We ran GW (G₀W₀@PBE) on TiO2 (P42/nmc) (constrained to the HfO2 lattice) and found that its computed E_gap is 2.9 eV. In experiments on unstrained TiO2 (anatase, I41/amd), the band gap is 3.2 eV.

When Nb2TaRu3 (P4/mmm) is calculated with r2SCAN, the computed E_gap is 0.0 eV.

When an isolated sheet of Sn2GeS6 is calculated with HSE06, the computed E_gap is 2.1 eV.

We ran HSE03 on an isolated sheet of MoSe2 (εxx = +1%, other strain components zero, x ∥ shortest lattice vector) and found that its computed E_gap is 1.7 eV.

We ran LDA on TiZrHf2O8 (P-4m2) and found that its computed E_gap is 2.1 eV.

When Al2B3N4P (Cm) (at p = 6 GPa) is calculated with GLLB-SC, the computed E_gap is 0.4 eV.

When Al2SrB2O7 (R32) is calculated with PBEsol, the computed E_gap is 4.7 eV.

When ordered Sc0.8In0.2N (Immm) (uniaxial [001] strain of +1.2%) is calculated with PBE0, the computed E_gap is 2.3 eV.

We ran PBEsol on SnCdCu2O4 (P312) (biaxially strained by +3% in the (10-10) plane) and found that its computed E_gap is 0.0 eV.

When CoCdO3 (Pm-3m) is calculated with LDA+U, the computed E_gap is 0.0 eV.

When hcp Y (at p = 1.5 GPa) is calculated with PBEsol, the computed E_gap is 0.0 eV. Experiment gives Y (α, P63/mmc) at ambient pressure a band gap of 0 eV (a metal, no gap).

We ran PBEsol+U on Ti3NO3 (R-3m) and found that its computed E_gap is 0.0 eV.

We ran PBE on ZnO (P63mc) and found that its computed E_gap is 0.7 eV. Measurements on ZnO (phase not stated) find a band gap of 3.37 eV (bulk literature value).

We ran PBE on ZnHg2Te3 (Imm2) (uniaxial [010] strain of +1%) and found that its computed E_gap is 0.0 eV.

When WSeTe (P63mc) (uniaxial [11-20] strain of -1%) is calculated with HSE06@PBE, the computed E_gap is 1.0 eV.

When Sn4S2SeTe (Pm) (ε_biax = +1% in the (100) plane, all other strains zero) is calculated with LDA, the computed E_gap is 0.5 eV.

We ran r2SCAN+rVV10 on Sn2SbTaO6 (Amm2) and found that its computed E_gap is 1.4 eV.

We ran PBEsol on In2Sc2YN5 (I4mm) and found that its computed E_gap is 0.5 eV.

When monoclinic CuF2 (P21/c) is calculated with LDA (remark: not the ground state), the computed E_gap is 0.0 eV.

When ordered Hf0.5Ti0.5O2 (P-4m2) is calculated with PBEsol, the computed E_gap is 2.4 eV. Measurements on Hf0.5Ti0.5O2 (orthorhombic, Pbcn) find an optical gap of 3.42 eV (film, as deposited, indirect allowed transition, XPS Hf:Ti 0.48:0.52, optical absorption).

We ran revPBE+D3 on In4AsPSb2 (Pm) (-2% uniaxial strain along [100]) and found that its computed E_gap is 0.0 eV.

When stishovite (SiO2) (P42/mnm) is calculated with HSE06@PBE, the computed E_gap is 7.2 eV. Measurements on SiO2 (P42/mnm) find an optical gap of 8.75 eV (single crystal, 290 K, optical absorption threshold).

When ordered K0.25Li1.75O (P-43m) is calculated with HSE06@PBE, the computed E_gap is 5.5 eV.

We ran HSE06 on ordered AlP0.6As0.4 (I-4m2) and found that its computed E_gap is 2.2 eV.